DFT results

According to r2SCAN, AgPdYGe2 (I-4m2) has a calculated bandgap of 0.00 eV.

According to an optimally tuned hybrid with spin-orbit coupling, YLiCs2F6 (Fm-3m) has a calculated bandgap of 12.28 eV.

According to HSE06, GaIn3P4 (I-42m) has a calculated bandgap of 1.61 eV. When In0.75Ga0.25P (P63mc) is measured, the band gap is 1.6 eV (nanostructure, 10 K, photoluminescence assigned to band-to-band emission).

At the HSEsol level, CuAgRb2Cl6 (I4/mmm) shows a calculated bandgap of 0.38 eV.